DFT results

crystal, space group, case, observed, theory, result
monoclinic Sc2AlGaN4, #12, -, -, PET-OMAD-S (machine-learned potential), volume 10.0 Å³ per atom
rhombohedral LuIn3GaN5, #160, -, -, DFT-PBEsol, bulk modulus 139 GPa
Zr2IrPtCu2Al2, P-4m2, -, -, DFT-PBEsol, energy of formation -0.69 eV per atom
orthorhombic GeGa2O4, #40, -, -, GFN1-xTB (tight binding), bulk modulus 55 GPa
tetragonal ZnIn2, #140, -, -, DFT-HSE06, lowest optical phonon at the zone centre (negative if imaginary) 51.34 cm⁻¹
h-BN, #194, -, volume 9.04 Å³/atom (diffraction), vdW-DF3-opt1, volume 8.8 Å³ per atom
tetragonal LaAg2Al2, #139, -, -, rev-vdW-DF2, density of states within about 0.2 eV of the Fermi level 0.586 states/eV per atom
orthorhombic Cs4Cu3Ag, #25, +2% biaxial strain in the (001) plane, -, DFT-PBEsol, lowest optical phonon at the zone centre (negative if imaginary) 14.97 cm⁻¹